Simulation summary

When triclinic C5H3ClN2O2 (P1, No. 1) is calculated with HSE06+D3(BJ), the volume is 11.7 Å³ per atom. As measured, it has a volume of 11.50 Å³/atom (100 K, diffraction). We ran DFT (r2SCAN) on tetragonal Al3P2Sb (P-4m2, No. 115) and found that its volume is 23.2 Å³ per atom. When tetragonal GaSiSrZn2 (I4mm, No. 107) is calculated with DFT (r2SCAN), the volume is 19.5 Å³ per atom. We ran r²SCAN+SOC on Y2Ir3Zn (R-3m) and found that its volume is 17.7 Å³ per atom. When trigonal Al2BaO9Sr2Zr (P-3m1, No. 164) is calculated with MS-B86bl, the volume is 12.6 Å³ per atom. We ran DFT-PBEsol on monoclinic ordered Ba0.5Ca0.5SnTe2 (P2/m, No. 10) and found that its volume is 34.2 Å³ per atom. We ran r²SCAN-L on rhombohedral Co2PdSn4 (R-3m, No. 166) and found that its volume is 19.1 Å³ per atom. When tetragonal Ag4Te4Ti (I-42m, No. 121) (under biaxial strain of -1.5% in the (110) plane) is calculated with PET-OMAD-S+D3(BJ) (machine-learned potential), the volume is 26.6 Å³ per atom. We ran MACE-MPA-0+D3(BJ) (machine-learned potential) on pseudocubic P4Si3 (P-43m, No. 215) (under biaxial strain of +1.5% in the (110) plane) and found that its volume is 18.5 Å³ per atom. When rhombohedral F6GeHg (R-3, No. 148) is calculated with DFT-PBEsol, the volume is 13.8 Å³ per atom. When orthorhombic Al3Ru4Sn (Pmmm, No. 47) is calculated with hybrid DFT (HSE06), the volume is 13.9 Å³ per atom. We ran DFT-PBEsol on cubic AlFeNiTi (F-43m, No. 216) (under biaxial strain of +4.5% in the (001) plane) and found that its volume is 12.7 Å³ per atom. We ran BLYP on tetragonal BaBi2Ca2OSr (I4mm, No. 107) and found that its volume is 32.3 Å³ per atom. We ran GFN1-xTB (tight binding) on rhombohedral ordered GaP0.25As0.5Sb0.25 (R3m, No. 160) and found that its volume is 24.8 Å³ per atom. We ran AM05 on cubic HfMgPd2 (Fm-3m, No. 225) and found that its volume is 16.6 Å³ per atom. When Cs2ZnCl4 (I4/mmm) is calculated with PBEsol+D3(BJ), the volume is 28.5 Å³ per atom. We ran WC on cubic AsAuLaNa (F-43m, No. 216) and found that its volume is 23.3 Å³ per atom. When rhombohedral As3Cd2KMg2 (R-3m, No. 166) is calculated with HISS, the volume is 25.7 Å³ per atom. We ran PET-OMAD-S (machine-learned potential) on cubic In4Ir3Rh (Im-3m, No. 229) and found that its volume is 16.5 Å³ per atom. We ran r²SCAN+D3(BJ)+SOC on NaLiRaSnSe4 (I-4) (+3.6% uniaxial strain along [001]) and found that its volume is 29.3 Å³ per atom. We ran PET-OMAD-S+D3(BJ) (machine-learned potential) on cubic stannic sulfide (Fd-3m, No. 227) and found that its volume is 21.7 Å³ per atom. When orthorhombic ordered In0.5Al0.5P0.5As0.5 (Pmm2, No. 25) (under biaxial strain of -2.4% in the (010) plane) is calculated with DFT-PBEsol, the volume is 23.3 Å³ per atom. We ran DFT-PBEsol on trigonal Au3CsTe2 (P-3m1, No. 164) and found that its volume is 32.8 Å³ per atom. When orthorhombic B2CrV (Amm2, No. 38) (pressurized to 5 GPa) is calculated with optB86b-vdW, the volume is 8.5 Å³ per atom.